DFT results

Crystal & Space group & Case & lab value & Functional & Remark & EA [eV] \\
\hline
IrRbTe$_{2}$(11$\bar{2}$0) surface & R$\bar{3}$m, No. 166 & thickness t = 8.2 Å & - & HSE06 hybrid DFT & - & 2.8 \\
BiBrSe & P3m1, No. 156 & 2D slab, 4 monolayers & - & HSE06+D3 & doubtful & 4.4 \\
CdSb$_{2}$Sn(110) surface & I$\bar{4}$2d, No. 122 & thickness t = 13.8 Å & - & HSE06 hybrid DFT & - & 4.2 \\
HfMo2O8 & - & neutral Mo vacancy in a sheet, 33-atom cell & - & HSE06 hybrid DFT & doubtful & 6.8 \\
ordered Cs$_{0.5}$Na$_{2.5}$Bi(11$\bar{2}$0) surface & P3m1, No. 156 & thickness t = 10.9 Å & - & DFT (PBEsol) & - & 3.0 \\
AsP$_{5}$ & - & 2D slab & - & BEEF-vdW & doubtful & 4.4 \\
ε-InSe & P$\bar{6}$m2, No. 187 & 2D slab, 3 monolayers & InSe (layered, R3m): electron affinity = 4.45 eV (few layers) & r2SCAN+D3(BJ) & - & 4.5 \\
In3GaSe3S & - & sheet & - & HSE06 hybrid DFT & - & 4.2 \\
Ba$_{2}$H$_{6}$Mg(111) surface & Fm$\bar{3}$m, No. 225 & thickness t = 9.2 Å & - & rev-vdW-DF2 & - & 1.6 \\
HgKSe(001) surface & C2/m, No. 12 & thickness t = 7.2 Å & - & HSE06@PBE & - & 2.2 \\
In5Ga3Te2Se6 & Cm & sheet, 1 layer & - & rVV10 & - & 4.6 \\
CsLa$_{2}$O$_{4}$Rb(11$\bar{2}$0) surface & P$\bar{6}$m2, No. 187 & thickness t = 7.4 Å & - & HSE06 hybrid DFT & - & 0.7 \\
HgNaSe(010) surface & C2/m, No. 12 & thickness t = 5.4 Å & - & HSE12 & - & 2.4 \\
NbOBr2 & P-1 & sheet, 2 layers & - & HSE06+D3(BJ) & - & 4.6 \\
AgCl$_{3}$Sn(10$\bar{1}$0) surface & R$\bar{3}$, No. 148 & thickness t = 4.1 Å & - & MGGAC & - & 2.8 \\
PbTe$_{2}$(001) surface & Pnnm, No. 58 & thickness t = 4.7 Å & - & HSE06 hybrid DFT & - & 3.4 \\
SrPdTe & P-6m2 & (11-20) surface, 6.9 Å film & - & sX-LDA & doubtful: this k-mesh is coarse for a metal & 3.5 \\
ordered In$_{0.5}$Ga$_{0.5}$Bi(110) surface & I$\bar{4}$2d, No. 122 & thickness t = 9.2 Å & - & HSE06 hybrid DFT & - & 3.8 \\
PRbZn(11$\bar{2}$0) surface & P6$_{3}$/mmc, No. 194 & thickness t = 6.1 Å & - & DFT-LDA & - & 2.9 \\
O$_{8}$TiVW$_{2}$(100) surface & Imm2, No. 44 & thickness t = 10.1 Å & - & HSE06 hybrid DFT & doubtful & 4.0 \\
HfTeH2 & R3m & (11-20) surface, 7.1 Å film & - & r2SCAN meta-GGA & - & 3.8 \\
NbRhSb & F-43m & (110) surface, 4.3 Å film & - & r2SCAN meta-GGA & - & 4.3 \\
H$_{2}$O$_{6}$P$_{2}$Zr & P$\bar{3}$, No. 147 & 2D slab, 1L nanosheet & - & TASK & - & 1.1 \\
Ba$_{2}$O$_{8}$Zr$_{3}$(110) surface & C2/m, No. 12 & thickness t = 11.5 Å & - & SG4 & - & 1.2 \\